Simulation summary

Formula	Space group	Case	Functional	Result	lab value
ScCoGa	#63	-	PBEsol	density 6.62 g cm⁻³; density of states at the Fermi energy 0.85 per eV per atom	-
lithium hydrosulfide	#62	-	HSE06	calculated lowest direct bandgap 5.06 eV	-
lutetium oxybromide	#59	-	r2SCAN+rVV10	volume per atom 22.6 Å³ per atom	LuOBr (P4/nmm): volume = 19.73 Å³/atom (293 K, diffraction)
Co$_2$PdPt$_2$	#107	-	r²SCAN	formation enthalpy -0.11 eV atom⁻¹	-
SrHgPb	#194	-	r²SCAN	volume per atom 32.1 Å³ per atom	-
lanthanum oxyiodide	#129	-	rev-vdW-DF2	formation enthalpy -2.92 eV atom⁻¹	-
Li$_6$O(O$_2$)$_2$	#157	-	GW (G0W0@HSE06)	calculated band gap 6.88 eV	-
V8O9	P-1	-	r2SCAN+U	density 5.26 g cm⁻³	-
BaZnP2O7	C2	-	r²SCAN	total magnetic moment per atom 0.00 Bohr magnetons per atom	-
ReNiAs$_2$	#11	no spin	r²SCAN	formation enthalpy -0.11 eV atom⁻¹	-
BaTiN2	Cmce, no. 64	-	r²SCAN	total magnetic moment per atom 0.00 Bohr magnetons per atom	-
Nb3W	Pm-3n	-	r²SCAN	formation enthalpy 0.08 eV atom⁻¹	-
ilmenite-type magnesium metastannate	#148	-	HSE06	calculated band gap 4.51 eV	MgSnO3 (phase not stated): optical gap = 3.38 eV (film, direct allowed, spray-deposited from 1:1 Mg:Sn solution, annealed at 500 C, Tauc plot)
CaRh$_2$GaSi	#107	-	r2SCAN+rVV10	density 6.64 g cm⁻³; decomposition energy ΔE$_d$ (compound minus competing phases) -16 meV/atom; cohesive energy E$_c$ 5.26 eV atom⁻¹; density of states at the Fermi energy 0.38 per eV per atom	-
LaPtCu	#62	-	r²SCAN	total magnetic moment per atom 0.00 Bohr magnetons per atom	-
ThNi$_2$Al	#166	-	r²SCAN	density 8.94 g cm⁻³; decomposition energy ΔE$_d$ (compound minus competing phases) -8 meV/atom; cohesive energy E$_c$ 5.28 eV atom⁻¹; density of states at the Fermi energy 0.71 per eV per atom	-